[LDA] Co3Ag2Ni3 (P3m1): near-Fermi-level density of states (DOS, window half-width ≈ 0.2 eV) = 1.134 states/eV per atom, DOS spin polarization near E_F = -68.67 %, maximum site-projected spin moment = 1.682 μB
[PBEsol] ordered Na₀.₅Rb₀.₅BiSe₂ (No. 5): minimum optical phonon frequency ω_min at the Γ point (imaginary modes negative) = 32.94 cm-1
[PET-OMAD-S (machine-learned potential)] MgP₂ (No. 98): bulk elastic modulus = 46 GPa
[r2SCAN] TaVIr2O8 (Immm), +1% biaxial strain in the (001) plane, other dimensions held: calculated band-gap energy = 0.00 eV
[PBEsol] HfV₂C (No. 65) (remark: without LO-TO splitting): highest-frequency Γ mode without LO–TO splitting = 717 cm-1
[r2SCAN] ordered Mg₀.₆Zn₀.₄S (No. 160), lattice parameters set to Cd₃Zn₂S₅ values: minimum optical phonon frequency ω_min at the Γ point (imaginary modes negative) = 51.06 cm-1, relative permittivity ε_r (electronic contribution, averaged over directions) = 4.374, mean long-wavelength refractive index = 2.091, optical anisotropy Δn (n_e − n_o) = -0.034
[HISS] AuAgSn₄ (No. 123): volume per atom = 25.3 Å^3/atom
[PBE0] NiGa2S4 (C2/m): calculated band-gap energy = 2.50 eV [experimental value: NiGa2S4 (trigonal layered, P-3m1): optical gap = 1.5 eV (single crystal, reflectance with Kramers-Kronig analysis)]
[HSE06] YScNb2O8 (P2): formation energy = -3.25 eV atom⁻¹
[r2SCAN-L] Ga₄AlInAs₂Sb₄ (No. 5): formation energy = -0.27 eV atom⁻¹
[r2SCAN] ordered Ge₀.₂₅Si₀.₇₅O₂ (No. 10): a = 4.236 Å, b lattice parameter = 2.724 Å, unit-cell edge length c = 8.495 Å, crystal density = 4.825 g/cm^3, mean nearest-neighbor separation = 1.786 Å, β angle of the conventional unit cell = 90.25 deg
[MACE-MPA-0 (machine-learned potential)] TiZrCu (No. 107): formation energy = -0.11 eV atom⁻¹
[LDA (VWN)] AgAlSe2 (P3m1) (remark: doubtful: it includes the strain energy of another functional's geometry): E − E(I4̄2d) = 48.23 meV/atom
[PBEsol] CrHfWN3 (P3m1), on the lattice of CrTiWN3 (remark: without LO-TO splitting): highest-frequency Γ mode without LO–TO splitting = 716 cm-1
[PBEsol] HfZrN₂O (No. 107) (remark: without LO-TO splitting): highest-frequency Γ mode without LO–TO splitting = 775 cm-1
[DD-r2SCANH] LaGeNO₂ (No. 74): calculated band-gap energy = 2.35 eV